Simulation summary

| Formula | Symmetry | System | Method | Remark | Result | experiment |
|---|---|---|---|---|---|---|
| Ga<sub>2</sub>Al<sub>2</sub>N<sub>3</sub>P | P3m1, no. 156 | (0001) plane strained biaxially by -0.8% | r2SCAN meta-GGA | - | lowest zone-center optical phonon frequency (negative if imaginary) 78.52 1/cm | - |
| Mg<sub>3</sub>BN<sub>3</sub> | P4/mmm, no. 123 | pressurized to 12 GPa | MS-PBEl | - | mean atomic volume 10.0 Å³ per atom | Mg3BN3 (P63/mmc) at ambient pressure: volume = 12.46 Å³/atom (diffraction) |
| Cs<sub>2</sub>TiCl<sub>4</sub>Br<sub>2</sub> | C2/m, no. 12 | - | DFT (PBEsol) | doubtful | hole effective mass (harmonic mean over directions) 2.485 mₑ | - |
| LiAgCaPbBr<sub>6</sub> | R3, no. 146 | - | AM05 | - | theoretical E<sub>gap</sub> 3.21 eV | - |
| CsAg<sub>2</sub>RhF<sub>6</sub> | R-3, no. 148 | +1.6% strain applied along the [11-20] axis | DFT (PBEsol) | - | static ε<sub>r</sub> 7.1 | - |
| ErHBr<sub>2</sub> | P6<sub>3</sub>/mmc, no. 194 | - | rVV10 | doubtful | near-Fermi-level density of states (DOS, window half-width ≈ 0.2 eV) 1.446 states/eV per atom | - |
| ZrCuSiAs-type LaZnAsO | - | - | DFT (PBEsol) | without LO-TO splitting | ω<sub>max</sub>(Γ) 426 1/cm | - |
| Cs2TeI4 | I4/mmm | - | r2SCAN meta-GGA | - | hole effective mass (harmonic mean over directions) 4.454 mₑ | - |
| AgAlTe<sub>2</sub> | P3m1, no. 156 | - | HSE06 hybrid DFT | - | formation energy from the elements -0.36 eV atom⁻¹ | - |
| SrAuGa<sub>2</sub>Sn | Imm2, no. 44 | - | r2SCAN meta-GGA | - | formation energy from the elements -0.55 eV atom⁻¹ | - |
| CsKNaLiTe2 | Pmm2 | - | DFT (PBEsol) | - | max. Γ phonon freq. (computed cell) 258.6 1/cm; enthalpy of mixing ΔH<sub>mix</sub> from the P4mm end members CsKNa<sub>2</sub>Te<sub>2</sub> and CsKLi<sub>2</sub>Te<sub>2</sub> 20.31 meV/atom | - |
| ZrPtO<sub>4</sub> | I4<sub>1</sub>md, no. 109 | - | vdW-DF-C09 | - | hole effective mass (harmonic mean over directions) 1.485 mₑ | - |